First-principles data

According to vdW-DF2, V2AgPd5 in I4/mmm (remark: not the ground state) has a volume of 16.6 Å³/atom. At the PET-OMat-S (machine-learned potential) level, TaV4W intermetallic in F-43m shows a lowest q = 0 optical phonon frequency ν_opt (minus sign if imaginary) of 148.2 1/cm. According to DFT (PBEsol), MgScNiCu in F-43m (remark: without LO-TO splitting) has a highest-frequency Γ mode without LO–TO splitting of 292 1/cm. According to DFT (PBEsol), MgPrZn intermetallic in P-62m has a volume of 22.9 Å³/atom. At the MACE-MPA-0 (machine-learned potential) level, the lanthanum cobalt lead silicide La2Co2PbSi in P4mm (on the lattice of La2Co2GeSi) shows a lowest q = 0 optical phonon frequency ν_opt (minus sign if imaginary) of 72.93 1/cm. At the DFT (r2SCAN) level, Cs4Si2As3P in Cm shows a hole effective mass mh* harmonically averaged over directions of 0.784 m_e, a maximum zone-centre phonon frequency ω_max of the modelled cell of 449.3 1/cm and a ΔH_mix relative to Cs2SiP2 (Ibam) and Cs2SiAs2 (Ibam) of 0.945 meV/atom. According to HISS, Pb5Se4Te in R-3m (at 2 GPa) has a calculated minimum vertical band gap of 0.822 eV. At the DFT (r2SCAN) level, AgGaSe2O8 in C2/m shows an electron effective mass m* of 0.42 m_e. At the DFT (r2SCAN) level, rutile RuO2 (+1.5% uniaxial strain along [100], other dimensions held) shows a λep of 0.705 and an electron mean free path at 300 K of 5.165 nm. At the hybrid DFT (HSE06) level, Sc2RhZn in Fm-3m (remark: without LO-TO splitting) shows a highest-frequency Γ mode without LO–TO splitting of 251 1/cm. At the PET-MAD-S 1.6+D3(BJ) (machine-learned potential) level, CdGaAlSTeSe2 in P1 shows a speed of sound (shear waves, polycrystal) of 2.094 km/s and a Debye temperature ΘD from the average sound velocity of 233.0 K. At the DFT (r2SCAN) level, trigonal BaSi2 in P-3m1 (+0.75% biaxial strain in the (0001) plane) shows a volume of 25.8 Å³/atom. Experimentally, unstrained BaSi2 (P-3m1) has a volume of 25.20 Å³/atom (diffraction).